Computed values

SnVSe4, two-dimensional structure, +2% uniaxial strain along a shortest lattice vector by GGA-PBEsol → unit-cell edge length a 3.533 Å, unit cell dimension b 6.554 Å, average nearest-neighbor distance 2.526 Å, z_max − z_min of the atomic positions 3.100 Å, shortest Se nearest-neighbour distance 2.468 Å, maximum first-shell bond length around selenium 2.715 Å
AuCuBrI (Pmm2), at 6 GPa by GGA-PBEsol → unit-cell edge length a 4.015 Å, density 7.907 g cm⁻³, average nearest-neighbor distance 2.452 Å, shortest Cu nearest-neighbour distance 2.367 Å, maximum first-shell bond length around copper 2.478 Å, volumetric strain -9.468 %
Co2RhIr (P2/m) by GGA-PBEsol → unit-cell edge length a 2.592 Å, unit cell dimension b 4.249 Å, cell length c 4.626 Å, density 13.47 g cm⁻³, average nearest-neighbor distance 2.453 Å, β (conventional cell) 91.84 degrees
GeBiSbTe4 (R3m), -1% biaxial strain in the (0001) plane by rev-vdW-DF2 → unit-cell edge length a 4.271 Å, cell length c 42.02 Å, density 6.856 g cm⁻³, average nearest-neighbor distance 3.000 Å, shortest Sb nearest-neighbour distance 3.024 Å, maximum first-shell bond length around antimony 3.156 Å
Mo3ZrN4 (P-3m1) by r²SCAN → unit-cell edge length a 2.900 Å, cell length c 11.52 Å, density 8.614 g cm⁻³, average nearest-neighbor distance 2.186 Å
cubic antiperovskite PbCa3O by GGA-PBEsol → unit-cell edge length a 4.804 Å, density 5.144 g cm⁻³, average nearest-neighbor distance 2.601 Å; vs lab value: a = 4.85 Å (single crystal, 295 K, single-crystal X-ray diffraction)
AlTaO4 (aluminum tantalate) (Pbcn), -3% biaxial strain in the (100) plane by GGA-PBE → unit-cell edge length a 4.637 Å, unit cell dimension b 11.05 Å, cell length c 4.661 Å, density 7.562 g cm⁻³, average nearest-neighbor distance 1.877 Å, shortest Al nearest-neighbour distance 1.861 Å; vs lab value: AlTaO4 (Pbcn): a = 4.473, b = 11.308, c = 4.775 Å (diffraction, on the paper's own axes); unstrained AlTaO4 (alumotantite, Pbcn): density 7.47 g/cm³
Al2Ru (I4/mmm) by GGA-PBE → unit-cell edge length a 3.154 Å, cell length c 8.475 Å, density 6.106 g cm⁻³, average nearest-neighbor distance 2.609 Å, shortest Ru nearest-neighbour distance 2.609 Å, maximum first-shell bond length around ruthenium 3.154 Å; vs lab value: Al2Ru (Fddd): density 6.206 g/cm³ (X-ray)